Task: estimate the r2SCAN result for B19 TiAu [Pmma] (+0.75% uniaxial strain parallel to [010]).
Answer: a 4.599 Å, cell parameter along the b axis 3.006 Å, c-axis lattice parameter 4.906 Å, theoretical density 11.99 g/cm³, mean nearest-neighbour distance 2.833 Å and minimum distance from Au to its nearest neighbors 2.833 Å
In the lab, TiAu (Pmma) shows a = 4.632, b = 2.949, c = 4.886 Å (polycrystal, 300 K, X-ray diffraction, on the paper's own axes).

Task: estimate the r2SCAN result for Zn8S5Se2Te [P3m1] (ε_biax = +0.75% in the (0001) plane).
Answer: a 3.952 Å, c-axis lattice parameter 25.56 Å, theoretical density 4.655 g/cm³, mean nearest-neighbour distance 2.373 Å, minimum distance from S to its nearest neighbors 2.329 Å and longest S–X distance (X = first-shell neighbor) 2.389 Å

Task: estimate the LDA result for Ag2SiTe3 [Cc].
Answer: calculated bandgap energy 0.26 eV

Task: estimate the PBEsol+SOC result for TiPt2Al [Fm-3m].
Answer: average DOS within approximately ±0.2 eV of the Fermi level 0.845 states/eV per atom

Q: What does HSE03 give for BaNiPb2 [Cmcm] (+0.5% uniaxial strain parallel to [100])?
A: The average DOS within approximately ±0.2 eV of the Fermi level is 0.548 states/eV per atom, the strain energy per atom is 0.129 meV per atom and the uniaxial stress σ (positive in tension) is 0.258 GPa.

Q: What does mBEEF give for Hf2Cu2SnSiAs2 [P-4m2]?
A: The formation energy is -0.44 eV atom⁻¹.

Q: What does r2SCAN give for UBC [Cmcm] (+2.4% biaxial strain in the (001) plane, other dimensions held)?
A: The calculated bandgap energy is 0.00 eV.

Task: estimate the r²SCAN+SOC result for CuAuSn [I4/mmm] (+3% biaxial strain in the (001) plane, other dimensions held).
Answer: calculated bandgap energy 0.00 eV

Q: What does MACE-MPA-0 (machine-learned potential) give for Mn3Co5 [Pmm2]?
A: The formation energy is 0.02 eV atom⁻¹.

Task: estimate the LAK result for CsSrH3 [Pm-3m].
Answer: calculated bandgap energy 3.34 eV

Task: estimate the PET-OMat-S (machine-learned potential) result for Nb4V [I4/m].
Answer: average volume per atom 17.4 Å3/atom

Task: estimate the HSE06 result for Co2AlSn2 [P-3m1].
Answer: bulk elastic modulus 148 GPa

Q: What does r2SCAN give for Ba2SrWO6 [C2/m]?
A: The average volume per atom is 15.9 Å3/atom.

Task: estimate the rev-vdW-DF2 result for SnSi3Sb4S4 [P1].
Answer: average volume per atom 27.1 Å3/atom

Task: estimate the r2SCAN result for VSi4C5 [R3m].
Answer: net spin moment 0.10 Bohr magnetons per atom

Q: What does r2SCAN give for MnFeV3O10 [C2/m]?
A: The largest single-site spin moment (m_max) is 4.430 μB.